Computed values

Within r2SCAN, a sheet of InGe2SbS5 is found to have a theoretical smallest valence-to-conduction band gap at the same k-point of 0.966 eV.

When unstrained Pb3O4 (P42/mbc) is measured, the volume is 18.20 Å³/atom (293 K, diffraction). Within PET-OMAD-S (machine-learned potential), Pb3O4 (space group P42/mbc) (-2% uniaxial strain along [100]) is found to have a V/N of 18.7 Å³/atom.

Within PBE+U, Sr4CoNbO8 (space group Cmmm) is found to have a magnetic moment per atom of 0.00 Bohr magnetons per atom.

Within PET-OMAD-S (machine-learned potential), PtNiSi2 (space group Pmn21, #31) (uniaxial [010] strain of +1.5%) is found to have a V/N of 13.5 Å³/atom.

In2Ga3AlP6 (space group Cm, #8) was studied in PET-OMAD-S (machine-learned potential) (remark: without LO-TO splitting), where its highest-frequency Γ mode without LO–TO splitting equals 384 cm^-1.

Ta2VN3 (space group P-6) was studied in PET-OMat-S (machine-learned potential), where its lowest zone-center optical phonon frequency (negative if imaginary) equals 151.0 cm^-1.

Cs2Fe2Ta4O13 (space group C2/m, #12) was studied in PBE+U, where its heat of formation equals -2.86 eV per atom.

Hf3TiN4 (space group R-3m) was studied in PBEsol, where its heat of formation equals -1.96 eV per atom.